Simulation summary

At the r2SCAN meta-GGA level, SrP2N4 (space group I-4) shows a density of 3.77 g/cc and a cohesive energy per atom of 4.92 eV atom⁻¹.
According to r2SCAN meta-GGA, GaInLaH (space group P3m1, trigonal) has a bulk modulus of 63 GPa.
At the r2SCAN+rVV10 level, CoMn2H5Se (space group I4mm, tetragonal) shows a largest atomic magnetic moment of 3.74 μ_B, a volume magnetization μ0M of 0.00 T and an E(lowest non-FM order) − E(FM) of -164.6 meV per magnetic atom.
According to optB86b-vdW, TlOCl (space group Pmmn) has a total magnetic moment per atom of 0.00 Bohr magnetons per atom.
At the r2SCAN meta-GGA level, Y2MgRu3 (space group R-3m) shows a largest atomic magnetic moment of 0.83 μ_B, a volume magnetization μ0M of 0.21 T, an unsigned degree of spin polarisation at EF of 4 % and an E(lowest non-FM order) − E(FM) of 2 meV per magnetic atom.
At the r2SCAN meta-GGA level, Pb8ZrS (space group P3m1, trigonal) shows a largest atomic magnetic moment of 0.16 μ_B, a volume magnetization μ0M of 0.01 T, an unsigned degree of spin polarisation at EF of 0.0 % and an E(lowest non-FM order) − E(FM) of 16 meV per magnetic atom.
According to r2SCAN+rVV10, USbP (space group P4/nmm, tetragonal) has a volume per atom of 23.3 Å³/atom.
According to r2SCAN meta-GGA, TlLi5O4 (space group Pmmn, orthorhombic) has a volume per atom of 11.0 Å³/atom. When TlLi5O4 (P42/nmc) is measured, the volume is 10.34 Å³/atom (diffraction).
According to HSE06 hybrid DFT, Nb2Hf4O13 (space group P1, triclinic) has a calculated energy gap of 3.87 eV.
At the HSE06 with spin-orbit coupling level, Mg2PoTe (space group I-42d, tetragonal) shows a ΔEg (smallest vertical gap minus band gap, HSE06 with SOC) of 0.00 eV and a spin–orbit lowering of the HSE06 gap Eg of 0.59 eV.
At the r2SCAN meta-GGA level, BeCO3 (space group P3_121, trigonal) shows a density of 2.64 g/cc, an energy relative to competing phases of 32 meV per atom and a cohesive energy per atom of 6.01 eV atom⁻¹.
At the r2SCAN+U level, AlFeBaO4 (space group P6_3, hexagonal) shows a ΔEf of -2.74 eV atom⁻¹.
At the r2SCAN meta-GGA level, MgSr2Ge2O7 melilite shows a volume per atom of 14.8 Å³/atom.
At the GGA-PBE level, YCu2 (space group Imma) shows a shear modulus of 21 GPa and a modulus of elasticity in tension of 59 GPa.
According to r2SCAN+rVV10, Li3BO3 (space group P2/c) has a volume per atom of 8.3 Å³/atom. Experiment gives Li3BO3 (P21/c) a volume of 8.74 Å³/atom (diffraction).
According to vdW-DF-cx, PdTe2 (space group P-3m1, trigonal) has a ΔEf of -0.34 eV atom⁻¹. When PdTe2 (P-3m1) is measured, the formation enthalpy is -75.75 kJ/mol (298.15 K, solution calorimetry).
According to r2SCAN meta-GGA, Li2FeGaO4 (space group Pmn21) has a largest atomic magnetic moment of 3.70 μ_B, a volume magnetization μ0M of 0.00 T and an E(lowest non-FM order) − E(FM) of -5.5 meV per magnetic atom.
According to r2SCAN+U fit to orders, Monte Carlo, monoclinic VO2 (space group P2_1/c, monoclinic) has a Curie point from a fit to magnetic orderings of 82 K.
According to r2SCANh, alpha-ZrNI (space group Pmmn) has a calculated Eg (direct) of 2.27 eV, a density of 5.11 g/cc and an energy relative to competing phases of -145 meV per atom. Experimentally, it has a density of 5.31 g/cm³ (FeOCl type, X-ray density, X-ray powder diffraction).
According to HSE06 hybrid DFT, Li2MgTiO4 (space group I-4m2) has a calculated energy gap of 3.47 eV.
At the a fit to the RPA's screening (on r2SCAN's bands) level, InBiTe3 (space group P3m1, trigonal) shows a reciprocal screening length of 1.12 Å⁻¹.
According to r2SCAN meta-GGA, IrBeSi (space group Pnma) has a ΔEf of -0.58 eV atom⁻¹.
According to r2SCAN meta-GGA, NiCuO2 (space group P6_3/mmc, hexagonal) has a total magnetic moment per atom of 0.25 Bohr magnetons per atom.
At the GGA-PBE level, CuPt-type Ga2SbAs shows a density of 5.19 g/cc, an energy relative to competing phases of 34 meV per atom, a cohesive energy per atom of 2.95 eV atom⁻¹ and a DOS at EF of 0.026 per eV per atom.